Simulation summary

We ran r2SCAN+rVV10+SOC on orthorhombic Al1 Hg2 K1 S4 [I222, No. 23] (external pressure of 1.5 GPa) and found that its V/N is 23.9 Å³/atom.
We ran r2SCAN+D3(BJ) on trigonal As1 Sb1 Sr1 [P3m1, No. 156] and found that its V/N is 29.4 Å³/atom.
We ran SevenNet-l3i5 (machine-learned potential) on trigonal Ta1 W5 [P-3m1, No. 164] and found that its V/N is 16.4 Å³/atom.
We ran optB88-vdW on tetragonal Sn1 Ta1 Zr1 [P4/nmm, No. 129] and found that its V/N is 21.3 Å³/atom.
Measurements on PbSe (Fm-3m) at ambient pressure find a volume of 28.45 Å³/atom (120 K, diffraction). We ran GFN1-xTB (tight binding) on rock-salt lead(II) selenide (external pressure of 6 GPa) and found that its V/N is 24.6 Å³/atom.
We ran vdW-DF2 on orthorhombic Fe1 Ni6 Sb1 [Cmmm, No. 65] and found that its V/N is 13.1 Å³/atom.
We ran HSE06 hybrid DFT on orthorhombic Fe1 Ge2 Pd1 Sr1 [F222, No. 22] (remark: doubtful: the cell isn't fully relaxed) and found that its V/N is 19.8 Å³/atom.
When tetragonal Al1 Ga1 Na2 S4 [I-42m, No. 121] is calculated with WC, the V/N is 19.6 Å³/atom.
We ran DFT (PBEsol) on orthorhombic Bi3 O4 S4 Sb1 [Amm2, No. 38] and found that its V/N is 18.2 Å³/atom.
When rhombohedral Cd4 Hg1 S3 Te2 [R3m, No. 160] is calculated with HSE06 hybrid DFT, the V/N is 29.3 Å³/atom.
When cubic Ge1 Ni1 Sn1 [F-43m, No. 216] is calculated with optPBE-vdW, the V/N is 18.7 Å³/atom.
We ran HSE06 hybrid DFT on monoclinic Cu2 Se1 Sn1 Te3 Zn1 [Cm, No. 8] (biaxially strained by +3% in the (001) plane) and found that its V/N is 28.2 Å³/atom.